We ran PBEsol on Sc2AgIn [P4/mmm] (at 1 GPa) and found that its volume per atom is 20.3 Å³/atom.
Experiment gives unstrained Nb (Im-3m) a volume of 17.98 Å³/atom (diffraction). We ran GFN1-xTB (tight binding) on ω-niobium [P6/mmm] (+3% [1-100] uniaxial strain) and found that its volume per atom is 19.8 Å³/atom.
When SbNTe [P21/c] (under biaxial strain of +1% in the (001) plane) is calculated with HSE06+D3(BJ) (remark: doubtful: the cells may differ in a second way, such as a distortion that only some of them made, so their differences needn't come from the stated change), the calculated VBM–CBM gap is 1.14 eV.
We ran r2SCAN on MgScCu [Cmcm] (using the MgScPt cell parameters) and found that its mean density of states in a window of roughly ±0.2 eV centred on EF is 0.643 states/eV per atom, its direction-averaged Drude plasma frequency is 4.494 eV and its directionally averaged resistivity–mean free path product is 11.69 10⁻¹⁶ Ω m².
When ordered SnS0.25Te0.75 [R-3m] is calculated with N12, the lowest q = 0 optical phonon frequency ν_opt (minus sign if imaginary) is -61.79 cm-1.
We ran SevenNet-l3i5 (machine-learned potential) on Ta4NbBi [Amm2] (remark: doubtful: it relaxed to a cell whose proportions differ from the given one's by over 8%) and found that its volume per atom is 19.2 Å³/atom.
We ran LDA on Zr6AuAg [Pm-3] and found that its calculated VBM–CBM gap is 0.00 eV.
When Al3PAsSb [P3m1] is calculated with r2SCAN, the volume per atom is 24.1 Å³/atom.
We ran r2SCAN on MnPd7 [Fm-3m] (remark: not the ground state; doubtful: two programs disagree under PBEsol) and found that its mean density of states in a window of roughly ±0.2 eV centred on EF is 1.001 states/eV per atom, its spin polarization near EF is -42.03 % and its maximum local spin moment is 4.364 μ_B.
When NaGaS2 [I4/mcm] is calculated with HSE06, the incompressibility is 33 GPa.
When Ag5Mg [R32] is calculated with PET-MAD-S 1.6 (machine-learned potential), the heat of formation is -0.08 eV/atom.
When HgBe3S2Se2 [Pmm2] (under biaxial strain of +0.8% in the (001) plane) is calculated with HSE06, the calculated VBM–CBM gap is 2.43 eV.
When LaRhAl4Si2 [P4/mmm] is calculated with PET-OMat-S (machine-learned potential), the volume per atom is 18.4 Å³/atom.
When VF5 (vanadium pentafluoride) [P4/n] (under 6 GPa) is calculated with HSE06+D3 (remark: doubtful: two programs disagree under rVV10), the unit cell dimension c is 4.156 Å, the average nearest-neighbor distance ⟨dNN⟩ is 1.712 Å, the distance from fluorine to the closest atom in its first coordination shell is 1.694 Å and the relative volume change is -23.75 %.
When ZnGa2SeSTe2 [P1] (-3% biaxial strain in the (100) plane, other dimensions held) is calculated with v2-sregTM, the calculated lowest direct bandgap is 1.752 eV.
We ran r2SCAN+rVV10 on CoNiCuIn [Pmmm] and found that its volume per atom is 13.1 Å³/atom.